Rb2AgF5 (space group P4/mmm), -1.5% strain along [100], no Poisson relaxation by HSE06 (remark: doubtful) -> theoretical smallest direct gap 0.419 eV
ZrHf2TaSi4 (space group Pmmm) by r2SCAN -> density of states within about 0.2 eV of the Fermi level 0.455 states/eV per atom
Zr4TiZn5 (space group P4/mmm) by PBEsol -> theoretical band gap 0.00 eV
SrCu2O2 (space group I41/amd), +2.25% strain along [110], no Poisson relaxation by r2SCAN -> theoretical band gap 2.11 eV; vs experimental value: SrCu2O2 (I41/amd): band gap 3.2 eV (p-type)
C17H13F3O5S (space group P-1), under 1 GPa pressure by HSE06+D3(BJ) (remark: without LO-TO splitting) -> highest zone-center phonon 3276 cm⁻¹
AuIn4 (space group I41/a) by PET-OMat-S (machine-learned potential) -> volume 25.6 Å³ per atom
A15 V3Sn (space group Pm-3n) by PBEsol -> bulk modulus 179 GPa
SFMO (space group P4/mmm), ordered P4/mmm structure with 33% unlike-atom pairs by BEEF-vdW (remark: doubtful: it includes the strain energy of another functional's geometry) -> energy relative to the Fm-3m order 29.85 meV/atom
NbW6Al (space group R-3m) by LDA -> density of states within about 0.2 eV of the Fermi level 0.617 states/eV per atom
U3O8 (space group P-31m) by PBEsol+U+SOC -> largest spin moment on one atom 0.576 μB, largest orbital moment on one atom, in size 1.440 μB
YTaN2O (space group P21/c) by r2SCAN -> theoretical smallest direct gap 2.348 eV; vs experimental value: YTaN2O (alloy, Pnma): band gap 2.1 eV (diffuse reflectance)
SrCaPt4Sb4 (space group P4mm), +1.5% equibiaxial strain in (001) by PBEsol -> mean in-plane stress, positive in tension 1.247 GPa
Sr2RuS4 (space group I4/mmm), under 4 GPa pressure by r2SCAN -> lattice constant a 4.480 Å, lattice constant c 15.14 Å, density 4.421 g/cm³, mean distance to the nearest neighbour 2.492 Å, shortest distance from Ru to its first shell of neighbours 2.240 Å, longest distance from Ru to its first shell of neighbours 2.504 Å
RuCoPtAl (space group F-43m) by SOGGA -> magnetic moment 0.40 μB per atom
C2N4O4S3 (space group C2/c), -1% equibiaxial strain in (001) by r2SCAN+rVV10 -> hole mass (harmonic mean over directions) 2.865 m_e, energy relative to the unstrained cell 0.283 meV/atom, mean in-plane stress, positive in tension -0.332 GPa
coesite (silica) by non-SCC DFTB (tight binding) -> volume 11.0 Å³ per atom; vs experimental value: volume 11.45 Å³/atom (diffraction)